Computed values

Crystal, Symmetry, System, experiment, Method, Result
Cd2Zn2S3Se, Pm, lattice parameters set to Mg2Zn2S3Se values, -, r2SCAN, calculated min. direct gap 1.992 eV
CaF2, Fm-3m, -, smallest direct gap 12.1 eV (far-UV reflectance), evGW0@r2SCAN, calculated min. direct gap 11.57 eV
HgZn4SeTe4, Cm, "(001)-plane biaxial strain: +1.5%, cell clamped out of plane", -, HSE06, calculated min. direct gap 1.250 eV; E_strain 4.200 meV/atom; ⟨σ∥⟩ (tension positive) 1.501 GPa
NaLaHfO4, P4/nmm, -, -, DD-PBE0, calculated min. direct gap 5.907 eV
LaNbO4 (lanthanum niobate), I41/a, "+3% uniaxial deformation along [001], cell otherwise fixed", "LaNbO4 (C2/c): optical gap 4.35 eV (from a fit that allows for excitons, at an unstated temperature, by diffuse reflectance, on a powder)", HSE06, calculated min. direct gap 5.854 eV
Mg2CdZnS4, R3m, -, -, HSE06, calculated min. direct gap 2.328 eV
In3Al2As5, R3m, -, -, r2SCANh, calculated min. direct gap 1.171 eV
Mg2CdHgSe4, Pm, +1% equibiaxial strain in (100), -, SCAN+rVV10, calculated min. direct gap 1.089 eV
CsClF, I4/mmm, -, -, DD-r2SCANH, calculated min. direct gap 7.316 eV
B2PAs, P-4m2, -1.5% equibiaxial strain in (100), -, r2SCAN, calculated min. direct gap 1.226 eV
Be2PbZnTe4, P3m1, lattice parameters set to Be2HgZnTe4 values, -, r2SCAN+D3(BJ), calculated min. direct gap 1.213 eV
YSF (yttrium sulfide fluoride), Pnma, -, -, M08-SO, calculated min. direct gap 6.908 eV